Calculations on TiTaW₆ (space group Pmmm, no. 47) ((001)-plane biaxial strain: +1.6%) with EAM (force field) yield a strain-induced change in total energy of 10.98 meV atom⁻¹ and an average in-plane stress (tensile positive) of 6.682 GPa.

With r²SCAN+D3(BJ), we obtain for a sheet of TlGaSe₂ (thallium gallium diselenide) (remark: doubtful) an IP of 5.37 eV.

Calculations on a sheet of WMoS₄ (uniaxial strain of +3% in the sheet plane, transverse to the shortest primitive vector) with PBE yield an IP of 5.81 eV.

Calculations on YScInN₃ (space group P3m1, no. 156) with PET-OMat-S (machine-learned potential) (remark: without LO-TO splitting) yield an ω_max(Γ) of 575 cm^-1.

With LDA, we obtain for LiSbS₂ (space group C2/c, no. 15) (-0.8% strain applied along the [010] axis) (remark: doubtful) a strain-induced change in total energy of 0.397 meV atom⁻¹ and a uniaxial normal stress (compression negative) of -0.783 GPa.

With PBE+D3(BJ), we obtain for wurtzite InN (space group P63mc) (-3% biaxial strain in the (10-10) plane) a strain-induced change in total energy of 19.00 meV atom⁻¹ and an average in-plane stress (tensile positive) of -6.368 GPa.

Calculations on perovskite cesium cadmium fluoride with PET-OMat-S (machine-learned potential) yield an atomic volume of 19.0 Å3/atom.

In experiments on InP (P63mc), the band gap is 1.42 eV (nanostructure, 300 K, photoluminescence). Calculations on wurtzite indium phosphide (space group P6₃mc, no. 186) (+0.8% strain applied along the [11̄00] axis) with GW (G0W0@PBEsol) yield a calculated band gap of 1.17 eV.

With PET-OMat-S (machine-learned potential), we obtain for ScOs₂ (space group P6₃/mmc, no. 194) (+0.5% strain applied along the [11̄00] axis) a strain-induced change in total energy of 0.216 meV atom⁻¹ and a uniaxial normal stress (compression negative) of 0.810 GPa.

With WC, we obtain for PtPdSi₂ (space group Pmc2₁, no. 26) a density of states within about 0.2 eV of the Fermi energy of 0.254 states/eV per atom.

With PBEsol, we obtain for ScTaO4 (space group Cmc21) (+1% biaxial strain in the (001) plane) a strain-induced change in total energy of 2.009 meV atom⁻¹ and an average in-plane stress (tensile positive) of 3.022 GPa.

Calculations on IrAl (space group Pm-3m) (on the lattice of NiAl) with PBEsol yield an elastic modulus C44 of 222.8 GPa, a Hill-averaged Poisson ratio of 0.322, an isotropic aggregate VP of 6.572 km s⁻¹, a transverse wave speed cT in a polycrystalline solid of 3.365 km s⁻¹ and a Debye temperature (elastic) of 494.0 K.

Calculations on NaReO4 (space group I41/a) (on the lattice of AgReO4) with SevenNet-l3i5 (machine-learned potential) yield a Hill shear modulus of 7.83 GPa, an isotropic Young's modulus in the Voigt–Reuss–Hill (VRH) scheme of 20.90 GPa, an elastic modulus C11 of 37.48 GPa, an elastic modulus C12 of 3.75 GPa, an elastic modulus C13 of 17.56 GPa and an elastic modulus C33 of 43.26 GPa.

Calculations on Cd₃ZnS₃Se (space group R3m, no. 160) with PBEsol yield an atomic volume of 24.0 Å3/atom.

Calculations on Cu₄Zn₄AsP₃ (space group P4̄3m, no. 215) (+3% biaxial strain parallel to (001), zero out-of-plane strain) with PBE yield a mean nearest-neighbour (NN) spacing of 2.502 angstrom and a longest Cu–X distance (X = first-shell neighbor) of 3.077 angstrom.

With MACE-MPA-0 (machine-learned potential), we obtain for Mg₂CdCu₃O₆ (space group R32, no. 155) an atomic volume of 11.9 Å3/atom.